Simulation summary

With GW (G0W0@HSE06), we obtain for ScGa2Al2N5 [R3m, #160] (+1% (0001) biaxial strain, out-of-plane dimension fixed) a calculated Eg (direct) of 4.054 eV.

With LDA (VWN), we obtain for NiAuSn [I4/mmm, #139] (+1.5% strain along the [100] axis, no transverse cell relaxation) a calculated bandgap of 0.00 eV.

Calculations on Ba2Ga3Si [Amm2, #38] with vdW-DF2 yield an average DOS within approximately ±0.4 eV of the Fermi level of 0.644 states/eV per atom.

With MACE-MPA-0 (machine-learned potential), we obtain for Ba2Y2LiAg3 [I4mm, #107] (ε_[001] = -1%, uniaxial) a lowest optical-branch frequency at the BZ center (negative for an imaginary mode) of 40.19 cm^-1.

With r2SCAN meta-GGA, we obtain for MnNiGa [I4mm] (remark: doubtful; without LO-TO splitting) a highest Γ-point phonon frequency of 239 cm^-1.

Calculations on YLaIrZn [F-43m, #216] with MACE-MPA-0 (machine-learned potential) (remark: without LO-TO splitting) yield a highest Γ-point phonon frequency of 124 cm^-1.

Calculations on CdB2 [P6/mmm] with r2SCAN meta-GGA yield a volume of 11.1 A^3/atom.

Calculations on AlGeTe2 [R-3m] with DFT (PBEsol) yield a lowest optical-branch frequency at the BZ center (negative for an imaginary mode) of 78.94 cm^-1.

Calculations on Cs2KAc3Te6 [C2/m, #12] with DFT (PBEsol) yield a static dielectric constant ε0 of 12.5.

Calculations on Hg4Be3Se2Te5 [R3m, #160] with r2SCAN meta-GGA yield a lowest optical-branch frequency at the BZ center (negative for an imaginary mode) of 12.12 cm^-1.

With r2SCAN meta-GGA, we obtain for Ga3Sb2As [P-1] a frequency of the highest optical mode at Γ in the computed cell of 254.9 cm^-1 and a mixing energy relative to GaSb and GaAs in the R-3m structure of 9.166 meV per atom.

Calculations on GdRbS2 [R-3m] with B1WC yield a net spin moment of 1.75 Bohr magnetons per atom.

With HSE06+BSE, we obtain for Rb2YScSeS3 [Pm] an Eb (lowest direct exciton) of 0.400 eV and an energy of the lowest optically active exciton of 2.432 eV.

Calculations on ZrTa3Ge2 [Fmm2] with HISS yield a calculated bandgap of 0.00 eV.

Calculations on MgHg4Se5 [I-4] with HSE06 hybrid DFT yield an E_f of -0.53 eV/atom.

Calculations on Ba2NF [R-3m, #166] (under an applied pressure of 6 GPa) with DFT (PBEsol) (remark: doubtful) yield a static dielectric constant ε0 of 214.8.

With HSE06 hybrid DFT, we obtain for Nb2FeMn [Fm-3m, #225] (remark: doubtful; without LO-TO splitting) a highest Γ-point phonon frequency of 220 cm^-1.

With PET-OMAD-S (machine-learned potential), we obtain for BeCu2SiTe4 [I-42m, #121] an isotropic shear modulus μ (Hill approximation) of 29.14 GPa, an E_Hill of 75.12 GPa, an elastic constant C11 of 84.45 GPa, an elastic constant C12 of 45.92 GPa, an elastic constant C13 of 46.43 GPa and an elastic constant C33 of 88.09 GPa.

With DFT (PBEsol), we obtain for Sc4SiSe3 [I4/mmm] a volume of 19.7 A^3/atom.

With ωB97X, we obtain for Ga2AlPAs2 [P3m1, #156] (under an applied pressure of 8 GPa) a calculated Eg (direct) of 7.061 eV.

With DFT-LDA, we obtain for zincblende magnesium telluride a volume of 32.2 A^3/atom. In the lab, MgTe (P63mc) shows a volume of 33.00 Å³/atom (diffraction).

Calculations on Ba2GeO4 (barium orthogermanate) [Ama2, #40] with DFT (PBEsol) yield a static dielectric constant ε0 of 17.6.

With r2SCAN meta-GGA, we obtain for Al3GaInN5 [Imm2] (remark: without LO-TO splitting) a highest Γ-point phonon frequency of 766 cm^-1.

Calculations on MgCdGe2P3As [P1, #1] (ε_[010] = +1.5%, uniaxial) with r2SCAN meta-GGA yield a calculated Eg (direct) of 1.465 eV.